{"formula": "matlockite-type BaFI", "sg": "P4/nmm", "xc": "DFT-PBE", "lattice constant a [Å]": 4.661, "lattice constant c [Å]": 8.388, "density [g/cm³]": 5.162, "mean distance to the nearest neighbour [Å]": 3.020, "mean distance from Ba to its 4 nearest neighbours [Å]": 2.720, "experimental value": "a = 4.654, c = 7.962 Å (PbFCl type, single crystal, X-ray diffraction); BaFI (P4/nmm): density 5.45 g/cm³ (Eu-doped)"}
{"formula": "IrSbTe", "sg": "Pca21", "xc": "HSE06@PBE", "computed band gap [eV]": 1.1}
{"formula": "delta-NW", "sg": "P6̄m2", "case": "(112̄0) slab, slab thickness = 7.2 Å", "xc": "DFT-PBE", "work function [eV]": 4.5, "experimental value": "NW (phase not stated): work function 5 eV"}
{"formula": "anatase-type SnO2", "sg": "I41/amd", "xc": "MACE-MPA-0 (machine-learned potential)", "volume [Å³/atom]": 14, "experimental value": "SnO2 (P42/mnm): volume 11.91 Å³/atom (diffraction)"}
{"formula": "AlAs₃GaIn", "case": "film, in (100) orientation,, ~8 Å thick ({100} of the parent tetragonal lattice), outermost As replaced by P", "xc": "HSE06@PBE", "computed smallest direct gap [eV]": 1.811}
{"formula": "CuPt-ordered AsIn₂Sb", "sg": "R3m", "xc": "DFT-PBEsol", "density of states within about 0.2 eV of the Fermi level [states/eV per atom]": 0.041}
{"formula": "moganite (SiO2)", "sg": "C2/c", "case": "(001) surface, 13.7 Å film", "xc": "DFT (LDA)", "electron affinity [eV]": 4.8, "experimental value": "SiO2 (phase not stated): electron affinity 0.9 eV"}
{"formula": "AlGaP₂", "sg": "P4̄m2", "xc": "revPBE", "energy of mixing from AlP and GaP in the F-43m structure [meV/atom]": 2.126}
{"formula": "Al₂As₄In₄PSb", "sg": "P1", "xc": "SevenNet-0 (machine-learned potential)", "energy of formation [eV/atom]": -0.3}
{"formula": "Ni₂Pd₃PtSi₃", "sg": "Amm2", "case": "(010) slab, slab thickness = 10.6 Å", "xc": "MACE-MPA-0 (machine-learned potential)", "surface energy [J/m2]": 1.7}
{"formula": "Mg₂SSe", "sg": "P3m1", "case": "(112̄0) slab, slab thickness = 6.2 Å", "xc": "DFT-PBE", "surface energy [J/m2]": 0.5}
{"formula": "GeSi5", "sg": "Imm2", "case": "neutral Si vacancy (next to 2 Ge and 2 Si), 30-atom cell, Si-rich", "xc": "rev-vdW-DF2", "remark": "doubtful: it includes the strain energy of another functional's geometry", "defect formation energy [eV]": 2.9}